{"formula": "KLaHfSnO₆", "sg": "F-43m", "xc": "BLYP", "calculated Eg (direct) [eV]": 3.085}
{"formula": "Mg₃SeTe₂", "sg": "Imm2", "xc": "TPSS", "calculated Eg (direct) [eV]": 2.385}
{"formula": "CdMg3S2Se2", "sg": "P3m1", "xc": "PET-OMAD-S (machine-learned potential)", "polycrystalline shear modulus in the Voigt-Reuss-Hill approximation [GPa]": 13.94, "E_VRH [GPa]": 38.29, "elastic stiffness coefficient c11 [GPa]": 70.84, "elastic stiffness coefficient c12 [GPa]": 44.32, "elastic stiffness coefficient c13 [GPa]": 37.68, "elastic stiffness coefficient c33 [GPa]": 73.72}
{"formula": "BVO₄", "sg": "Cmmm", "case": "at 15 GPa", "xc": "GGA-PBEsol", "average volume per atom [Å3/atom]": 7.5}
{"formula": "YTaO₄", "sg": "Pbcn", "xc": "MACE-MPA-0 (machine-learned potential)", "average volume per atom [Å3/atom]": 13.1, "lab value": "YTaO4 (P2/c): volume = 12.22 Å³/atom (diffraction)"}
{"formula": "RbH₈InN₄", "sg": "P4/n", "case": "+0.75% biaxial strain in the (001) plane", "xc": "GGA-PBEsol", "electron effective mass m* [mₑ]": 0.41}
{"formula": "CdZnSiO₄", "sg": "Imma", "xc": "GGA-PBEsol", "remark": "doubtful", "directional harmonic mean hole mass ⟨1/mh*⟩⁻¹ [mₑ]": 1.502}
{"formula": "Zr₂CS MAX phase", "xc": "TPSS", "remark": "doubtful: it includes the strain energy of another functional's geometry", "formation energy per atom [eV per atom]": -1.52}
{"formula": "Ge₂TeSe", "sg": "R3m", "case": "-3% biaxial strain in the (0001) plane", "xc": "PBE0", "calculated band gap Eg [eV]": 0.48}
{"formula": "Ti2CN", "sg": "R-3m", "case": "on the lattice of Hf2CN", "xc": "GGA-PBE", "product of resistivity and electron mean free path in the ab plane [10⁻¹⁶ Ω m²]": 9.489, "product of resistivity and electron mean free path along the c direction [10⁻¹⁶ Ω m²]": 10.74}
{"formula": "GaI3", "case": "sheet, on the lattice of InI3", "xc": "GGA-PBE", "remark": "without LO-TO splitting", "maximum zone-center phonon frequency (no LO-TO splitting) [1/cm]": 189}
{"formula": "Sr₂IrVO₆", "sg": "I4/m", "xc": "r2SCAN meta-GGA", "cell parameter a [Å]": 5.486, "length of lattice vector c [Å]": 7.847, "density ρ [g/cm3]": 7.232, "average nearest-neighbour interatomic distance [Å]": 2.043, "distance from iridium to the closest atom in its first coordination shell [Å]": 2.026, "longest Ir–neighbour distance in the first coordination sphere [Å]": 2.029}
{"formula": "Pb2InNbO6", "sg": "Amm2", "xc": "DFT-LDA", "electron effective mass m* [mₑ]": 0.77}
{"formula": "In₄N₃As", "sg": "P3m1", "xc": "GGA-PBE", "average volume per atom [Å3/atom]": 19.1}
{"formula": "SrLaZnSbO6", "sg": "F-43m", "xc": "GGA-PBE", "remark": "doubtful; without LO-TO splitting", "maximum zone-center phonon frequency (no LO-TO splitting) [1/cm]": 749}
{"formula": "Ti₂V₂Si₃Ge", "sg": "Pm", "case": "-2% uniaxial strain along [010]", "xc": "GGA-PBE", "density of states within about 0.2 eV of the Fermi energy [states/eV per atom]": 0.703, "strain energy per atom [meV per atom]": 3.085, "tension-positive uniaxial stress [GPa]": -3.425}
{"formula": "Rb₂Ge₂Br₃I₃", "sg": "Pmmm", "case": "at 1.5 GPa", "xc": "GGA-PBEsol", "remark": "doubtful: the gap is so narrow that the bands may be crossed or inverted", "calculated Eg (direct) [eV]": 0.078}
{"formula": "PtNiSi₂", "sg": "Pmc2₁", "case": "+1.5% shear strain between [100] and [010]", "xc": "GGA-PBEsol", "density of states within about 0.2 eV of the Fermi energy [states/eV per atom]": 0.233, "strain energy per atom [meV per atom]": 1.016, "shear stress τ [GPa]": 1.627}
{"formula": "Ba₃La₂Bi₃", "sg": "P-4m2", "xc": "PET-OMAD-S (machine-learned potential)", "formation energy per atom [eV per atom]": -0.61}
{"formula": "CdSn2GeO4", "sg": "Cm", "xc": "HSE06@PBE", "calculated band gap Eg [eV]": 1.55}
{"formula": "InGaN₂", "sg": "P3m1", "xc": "PW91", "directional harmonic mean hole mass ⟨1/mh*⟩⁻¹ [mₑ]": 0.168}
{"formula": "K3Mn2F7", "sg": "I4/mmm", "xc": "r2SCAN meta-GGA", "total magnetic moment per atom [μB per atom]": 0.00}
{"formula": "GeSiO4", "sg": "Cmmm", "xc": "rigid-ion Morse (force field)", "polycrystalline shear modulus in the Voigt-Reuss-Hill approximation [GPa]": 150.4, "E_VRH [GPa]": 385.6, "Poisson's ratio (Hill)": 0.282, "longitudinal wave speed cL in a polycrystal [km s⁻¹]": 9.816, "isotropic aggregate VS [km s⁻¹]": 5.409, "ΘD (elastic) [K]": 867.1}
{"formula": "Pb4SSe2Te", "sg": "Pmm2", "xc": "GFN1-xTB (tight binding)", "average volume per atom [Å3/atom]": 27.3}